DFT results

formula; space group; case; method; remark; result; experiment
FeNiAl5; Amm2; -; PBE; -; highest spin magnetic moment among all atomic sites 0.000 Bohr magnetons; -
rhombohedral Cr2Se3; R-3; +1.2% biaxial strain in the (0001) plane; r2SCAN; -; highest spin magnetic moment among all atomic sites 3.232 Bohr magnetons; unstrained Cr2Se3 (R-3): ordered moment = 2.6 μB (for Cr, 6.5 K, quoted from the magnetic structure study of Adachi et al.)
EuAu4As4P2; No. 15; -; PBE+U; -; highest spin magnetic moment among all atomic sites 6.760 Bohr magnetons; -
monoclinic CuF2; P21/c; -; LDA; not the ground state; highest spin magnetic moment among all atomic sites 0.684 Bohr magnetons; ordered moment = 0.75 μB (for Cu, at 1.9 K, by neutron diffraction, on a powder)
FeCoW2O8; No. 3; +3% biaxial strain in (001), no Poisson relaxation; PBE; -; "highest spin magnetic moment among all atomic sites 3.718 Bohr magnetons; strain energy per atom 16.68 meV/atom; average in-plane normal stress (+ tensile, − compressive) 7.902 GPa"; -
BiMnO3; No. 160; -; r2SCAN+rVV10; -; highest spin magnetic moment among all atomic sites 3.778 Bohr magnetons; BiMnO3 (monoclinic perovskite, C2): ordered moment = 3.2 μB (for Mn, 20 K, neutron powder diffraction)
SrCeNiO4; I4mm; -; PBE; -; highest spin magnetic moment among all atomic sites 0.584 Bohr magnetons; -
MgVPCl; P4/mmm; -; LDA (VWN); -; highest spin magnetic moment among all atomic sites 2.410 Bohr magnetons; -
LuNi2O4; C2/m; -; PBE+U; -; highest spin magnetic moment among all atomic sites 1.660 Bohr magnetons; -
Na3Li2CoF8; No. 166; -; PBE+U; -; highest spin magnetic moment among all atomic sites 3.250 Bohr magnetons; -
CsCoMnF6; No. 74; -; r2SCAN; -; highest spin magnetic moment among all atomic sites 3.830 Bohr magnetons; -
KMn4O8; No. 12; -; PBE+U; -; highest spin magnetic moment among all atomic sites 3.870 Bohr magnetons; -
Na4Mn4PAs3; No. 99; -; PW91; -; highest spin magnetic moment among all atomic sites 3.232 Bohr magnetons; -
RbNiNb2O7; No. 26; -; r2SCAN; -; highest spin magnetic moment among all atomic sites 1.810 Bohr magnetons; -
MnHgS2; No. 156; -; PBE; not the ground state; highest spin magnetic moment among all atomic sites 4.180 Bohr magnetons; -
Mg3NiSi2O8; Pmc21; -; PBE+U; -; highest spin magnetic moment among all atomic sites 1.810 Bohr magnetons; -
MgAgAs-type ErNiSb; -; -; SCAN; -; highest spin magnetic moment among all atomic sites 3.054 Bohr magnetons; -
MnCoF4; No. 35; uniaxial strain ∥ [010]: -0.8%; PBE; -; "highest spin magnetic moment among all atomic sites 4.542 Bohr magnetons; strain energy per atom 0.497 meV/atom; uniaxial stress σ (positive in tension) -1.075 GPa"; -
Na2LiCrO3; No. 136; -; r2SCAN; -; highest spin magnetic moment among all atomic sites 2.800 Bohr magnetons; -
VPdGa; No. 38; -; PBE; -; highest spin magnetic moment among all atomic sites 1.560 Bohr magnetons; -
NaLiCoF4; No. 91; -; PBE+U; -; highest spin magnetic moment among all atomic sites 2.790 Bohr magnetons; -
V2S3Se; -; atomically thin sheet; r2SCAN; -; highest spin magnetic moment among all atomic sites 1.044 Bohr magnetons; -
K5Fe2VO6; No. 122; -; r2SCAN; -; highest spin magnetic moment among all atomic sites 3.460 Bohr magnetons; -
Fe2Co2PtNi; No. 99; +3.6% biaxial strain in (001), no Poisson relaxation; PBEsol; -; highest spin magnetic moment among all atomic sites 2.869 Bohr magnetons; -
MgNiO2; No. 166; -; PBEsol; -; highest spin magnetic moment among all atomic sites 1.533 Bohr magnetons; -
BaMnAsCl; No. 8; biaxial ε∥ = +1.2%, (001) plane; HSE06; -; highest spin magnetic moment among all atomic sites 4.426 Bohr magnetons; -
CdMnTe2; No. 8; biaxial ε∥ = -0.75%, (001) plane; PBEsol; -; "highest spin magnetic moment among all atomic sites 4.104 Bohr magnetons; strain energy per atom 0.765 meV/atom; average in-plane normal stress (+ tensile, − compressive) -0.491 GPa"; -
CrPCl; -; atomically thin sheet; PBE; -; highest spin magnetic moment among all atomic sites 2.319 Bohr magnetons; -
MnZnS2; No. 8; -; HSE06; -; highest spin magnetic moment among all atomic sites 4.352 Bohr magnetons; -
MnI2; No. 12; under uniaxial strain of +3.6% in the [010] direction, other dimensions fixed; LDA; -; "highest spin magnetic moment among all atomic sites 4.184 Bohr magnetons; strain energy per atom 6.841 meV/atom; uniaxial stress σ (positive in tension) 1.880 GPa"; unstrained MnI2 (hexagonal, P-3m1): ordered moment = 4.6 μB (for Mn, neutron diffraction)
K2NiF4-type Sr2MnO4; -; -; r2SCAN; -; highest spin magnetic moment among all atomic sites 2.405 Bohr magnetons; ordered moment = 2.42 μB (K2NiF4 type, for Mn, along c, neutron diffraction)
Li4Cr2O5; Fddd; -; r2SCAN; -; highest spin magnetic moment among all atomic sites 2.750 Bohr magnetons; -